Simulation summary

Compound & Space group & System & lab value & Method & Result \\
\hline
Ti3IrN & Cmcm & (001) surface & - & DFT (PBEsol) & surface energy 2.44 J/m2 \\
δ-molybdenum mononitride & P63mc & - & volume = 10.01 Å³/atom (diffraction) & r2SCAN meta-GGA & volume 10.1 Å³/atom \\
Cu2MgS4Si & Pmn21 & - & - & HSE06 hybrid DFT & complexity factor of the holes in HSE06 1.3; hole mass in HSE06, in the lightest direction 0.53 mₑ; hole mass in HSE06, in the heaviest direction 2.82 mₑ; least vertical distance from the holes' band to the next, near its edge, in HSE06 0.14 eV; assured complexity factor of the holes in HSE06 1.3; assured density-of-states mass of the holes in HSE06 1.32 mₑ \\
tetragonal lead titanate & - & - & - & r2SCAN+rVV10 & magnetic moment 0.00 μB/atom \\
CuRu4Ta3 & Im-3m & - & - & r2SCAN meta-GGA & formation energy -0.34 eV/atom \\
ZrCo2Si2 & I4/mmm & (103) surface, no spin & - & DFT (PBEsol) & work function 4.58 eV \\
Pd5STl(001) & P4/mmm & - & - & r2SCAN meta-GGA & work function 5.54 eV \\
Au6Mg8Zn & R-3 & - & - & r2SCAN meta-GGA & shear modulus 28 GPa; Young's modulus 74 GPa \\